Computed values

We ran r²SCAN+D3(BJ) on trigonal GeO2 (#164) and found that its lowest optical-branch frequency at the BZ center (negative for an imaginary mode) is 431.1 cm^-1.

When hexagonal SrHfAu2Ga2 (#187) is calculated with PET-OMat-S (machine-learned potential), the enthalpy of formation is -0.62 eV per atom.

We ran r2SCAN meta-GGA on orthorhombic GeSi2 (#74) (at 2 GPa) (remark: without LO-TO splitting) and found that its highest-frequency Γ mode without LO–TO splitting is 516 cm^-1.

When orthorhombic Hf2VTiN4 (#25) (constrained to the Hf2ZrTiN4 lattice) is calculated with r2SCAN meta-GGA, the average distance from each atom to its closest neighbor is 2.197 Å and the average V-site bond length (6 nearest neighbors) is 2.249 Å.

We ran PET-OMAD-S (machine-learned potential) on trigonal SrSc2HfO6 (#164) and found that its single-crystal elastic constant C44 is 50.14 GPa, its Poisson's ratio (Voigt–Reuss–Hill average) is 0.340, its longitudinal wave velocity of the polycrystalline aggregate is 6.227 km s⁻¹, its vt (polycrystal) is 3.063 km s⁻¹ and its Debye temperature (elastic) is 431.9 K.

When orthorhombic Li2BaSnTe2Se2 (#42) is calculated with DFT (PBEsol) (remark: without LO-TO splitting), the highest-frequency Γ mode without LO–TO splitting is 329 cm^-1.

We ran MS-B86bl on cubic Ti6PtIn (#200) and found that its volume per atom is 16.9 Å³/atom.

When tetragonal LiZn2ScSe4 (#121) (at 1.5 GPa) is calculated with PBEsol0, the lowest optical-branch frequency at the BZ center (negative for an imaginary mode) is 64.73 cm^-1.

We ran HSE06 hybrid DFT on rhombohedral Ca2Pd3Si (#166) (-1% (11-20) biaxial strain) and found that its density of states N(E) averaged over approximately EF ± 0.2 eV is 0.190 states/eV per atom, its strain energy is 2.267 meV atom⁻¹ and its avg. in-plane stress (+ = tension) is -1.963 GPa.

We ran r2SCAN meta-GGA on hexagonal RbVCl3 (#194) (remark: not the ground state; doubtful: the run may have ended in a false, metastable or unconverged electronic or spin state) and found that its magnetic moment is 0.45 Bohr magnetons per atom.

We ran DFT-LDA on HfRhP (F-43m) and found that its B0 is 192 GPa.

In experiments on unstrained Lu2Si2O7 (C2/m), the optical gap is 7.15 eV (10 K, exciton peak in synchrotron VUV luminescence excitation). We ran HSE06 hybrid DFT on beta-Lu2Si2O7 (+3% biaxial strain in (100), no Poisson relaxation) and found that its calculated VBM–CBM gap is 6.30 eV.

We ran HSE06 hybrid DFT on monoclinic Ba4PC (#10) and found that its density of states N(E) averaged over approximately EF ± 0.2 eV is 0.485 states/eV per atom.

We ran r2SCAN meta-GGA on AgZnAsO4 (I-4) (remark: without LO-TO splitting) and found that its highest-frequency Γ mode without LO–TO splitting is 831 cm^-1.

We ran PET-OMAD-S (machine-learned potential) on tetragonal SrCaS6 (#81) and found that its GH is 26.71 GPa, its Young's modulus E in the Hill approximation is 67.68 GPa, its maximum phonon frequency at Γ (simulation cell) is 459.5 cm^-1, its mixing energy relative to SrS3 and CaS3 in the P-421m structure is 1.678 meV atom⁻¹, its Poisson's ratio (Voigt–Reuss–Hill average) is 0.267 and its longitudinal wave velocity of the polycrystalline aggregate is 5.067 km s⁻¹.

We ran r²SCAN+D3(BJ) on Au2N2C2SO (Pm) (+2% biaxial strain in the (001) plane) (remark: without LO-TO splitting) and found that its highest-frequency Γ mode without LO–TO splitting is 2260 cm^-1.

When Mg3Sc2Fe (P4/mmm) is calculated with r2SCAN meta-GGA, the volumetric mass density is 2.987 g/cc, the average distance from each atom to its closest neighbor is 2.904 Å, the a-axis lattice constant is 3.158 Å, the c-axis length is 12.19 Å and the average Fe-site bond length (8 nearest neighbors) is 2.680 Å.

When rhombohedral Pt3B2 (#167) is calculated with PET-OMAD-S (machine-learned potential), the lowest optical-branch frequency at the BZ center (negative for an imaginary mode) is 82.44 cm^-1.

We ran DFT (PBEsol) on monoclinic Ta2WVC2 (#6) and found that its lowest optical-branch frequency at the BZ center (negative for an imaginary mode) is 136.0 cm^-1, its total EPC strength λ is 0.297 and its 300 K electron mean free path is 8.770 nm.

We ran r2SCAN meta-GGA on cubic Mg2AlNbO6 (#225) (remark: doubtful) and found that its directional harmonic mean hole mass ⟨1/mh*⟩⁻¹ is 1.387 m0.

When tetragonal K2SeO4 (#139) is calculated with DFT (PBEsol), the GH is 35.62 GPa, the Young's modulus E in the Hill approximation is 87.87 GPa, the single-crystal elastic constant C11 is 148.5 GPa, the single-crystal elastic constant C12 is 33.24 GPa, the single-crystal elastic constant C13 is 19.09 GPa and the single-crystal elastic constant C33 is 80.12 GPa.

When CsRb5Au2Br4 (C2/m) (-1.5% biaxial strain in the (001) plane, other dimensions held) is calculated with r²SCAN+D4 (remark: without LO-TO splitting), the highest-frequency Γ mode without LO–TO splitting is 98 cm^-1.

When tetragonal Mg4PdGa (#97) is calculated with DFT-LDA, the density of states N(E) averaged over approximately EF ± 0.2 eV is 0.333 states/eV per atom.

We ran rVV10 on Zr3S2Se4 (P3m1) and found that its directional harmonic mean hole mass ⟨1/mh*⟩⁻¹ is 0.271 m0, its GH is 22.80 GPa, its Young's modulus E in the Hill approximation is 56.62 GPa, its single-crystal elastic constant C11 is 113.7 GPa and its single-crystal elastic constant C12 is 25.32 GPa.